ZnBi2O6 (P42/mnm): theory against experiment

Lattice constant a
- calculated, GGA-PBE: 4.939 Å
- calculated, r²SCAN: 4.86 Å
- measured: 4.841 Å (trirutile, X-ray diffraction)
- measured: 4.839 Å (powder)

Lattice constant c
- calculated, GGA-PBE: 9.932 Å
- calculated, r²SCAN: 9.811 Å
- measured: 9.751 Å (trirutile, X-ray diffraction)
- measured: 9.742 Å (powder)

Band gap
- calculated, GGA-PBEsol: 0.00 eV
- calculated, r2SCAN+rVV10: 0.00 eV
- calculated, HSE: 0.51 eV
- calculated, GGA-PBE: 0.00 eV
- calculated, revTPSS: 0.00 eV
- calculated, r²SCAN: 0.00 eV
- calculated, mBJ: 0.29 eV
- calculated, WC: 0.00 eV
- calculated, GW (G0W0 from HSE06): 0.89 eV
- calculated, LDA: 0.00 eV
- measured: 1.53 eV (optical gap, diffuse reflectance)
- measured: 1.7 eV (powder, optical band gap)
- measured: 1.8 eV (approximate, n-type conductor)